PBEsol run on InGaAl4N6 (Cm, monoclinic) finished: mean atomic volume = 11.4 Å^3/atom
PBEsol run on NaLi5P2 (P3m1, trigonal) finished: mean atomic volume = 16.1 Å^3/atom
LDA run on Hg4Se3S (P-43m, cubic) finished: mean atomic volume = 27.3 Å^3/atom
PET-MAD-S 1.6 (machine-learned potential) run on CdZnW2O8 (P2, monoclinic) finished: mean atomic volume = 11.7 Å^3/atom
PET-OMat-S (machine-learned potential) run on zinc-blende ScN (F-43m) finished: mean atomic volume = 14.7 Å^3/atom; vs observed: ScN (Fm-3m): volume 11.46 Å³/atom (diffraction)
r2SCAN run on NiCo2Si6 (P-3m1, trigonal) finished: mean atomic volume = 12.6 Å^3/atom
PET-OMat-S (machine-learned potential) run on Fe2Ni3Al5 (C2/m, monoclinic) finished: mean atomic volume = 11.9 Å^3/atom
rev-vdW-DF2 run on Ge2SSe (Pmc2_1, orthorhombic) finished: mean atomic volume = 22.2 Å^3/atom
r2SCAN run on Al3In3WO12 (R3) finished: mean atomic volume = 11.0 Å^3/atom
PET-OMAD-S (machine-learned potential) run on RuCuAg (I4mm) finished: mean atomic volume = 13.8 Å^3/atom
PBE run on AlInN2 (Cm, monoclinic) finished: mean atomic volume = 13.1 Å^3/atom
PET-OMat-S+D3(BJ) (machine-learned potential) run on Zn5S2Te3 (R3m, rhombohedral) finished: mean atomic volume = 24.6 Å^3/atom
PBE run on güggenite (MgCu2O3) finished: mean atomic volume = 10.4 Å^3/atom; vs observed: volume 9.94 Å³/atom (diffraction)
PET-MAD-S 1.6 (machine-learned potential) run on TaNb3 (Fm-3m, cubic) finished: mean atomic volume = 18.2 Å^3/atom
LDA run on spinel CdIn2O4 finished: mean atomic volume = 13.6 Å^3/atom; vs observed: volume 13.75 Å³/atom (diffraction)
SevenNet-0 (machine-learned potential) run on NaLiTaNbO6 (R3, rhombohedral) finished: mean atomic volume = 12.5 Å^3/atom
PBEsol run on Pb9Cd3SeS5Te6 (Cm) finished: mean atomic volume = 28.0 Å^3/atom
MACE-MPA-0 (machine-learned potential) run on Pb2TeSe (P4/mmm, tetragonal) finished: mean atomic volume = 33.0 Å^3/atom
MACE-MPA-0+D3(BJ) (machine-learned potential) run on InS (P-6m2, hexagonal) finished: mean atomic volume = 27.0 Å^3/atom; vs observed: InS (Pnnm): volume 23.29 Å³/atom (diffraction)
PBE run on delta-WN (P-6m2, hexagonal) finished: mean atomic volume = 10.3 Å^3/atom; vs observed: volume 10.23 Å³/atom (diffraction)
PBE run on Mg2Cd2Zn2S5O (Cm) finished: mean atomic volume = 21.1 Å^3/atom
WC run on Ba3HfTi2O9 (P-3m1, trigonal) finished: mean atomic volume = 13.1 Å^3/atom
MACE-MPA-0 (machine-learned potential) run on YSc2N3 (Cmcm, orthorhombic) finished: mean atomic volume = 12.7 Å^3/atom
r2SCAN run on HfTi2MoN2 (C2, monoclinic) finished: mean atomic volume = 13.1 Å^3/atom
MACE-MPA-0 (machine-learned potential) run on Ru2PtNi (Pmmm) finished: mean atomic volume = 13.7 Å^3/atom
PBE run on rhombohedral Sb (R-3m, rhombohedral) finished: mean atomic volume = 31.9 Å^3/atom; vs observed: volume 30.21 Å³/atom (299 K, diffraction)
PBEsol run on Ba2ZrPbO6 (P4/mmm, tetragonal) finished: mean atomic volume = 15.2 Å^3/atom
PBE run on CdSnO2 (Cm) finished: mean atomic volume = 19.6 Å^3/atom
LDA run on MgB2 (Cmmm, orthorhombic) finished: mean atomic volume = 9.2 Å^3/atom; vs observed: MgB2 (P6/mmm): volume 9.68 Å³/atom (diffraction)
PBEsol run on HfWO4 (Pc, monoclinic) finished: mean atomic volume = 10.8 Å^3/atom
PBEsol run on orthorhombic PtSi finished: mean atomic volume = 14.8 Å^3/atom; vs observed: volume 14.79 Å³/atom (diffraction)
r²SCAN+rVV10 run on Sn3PbTe4 (Pm-3m, cubic) finished: mean atomic volume = 32.3 Å^3/atom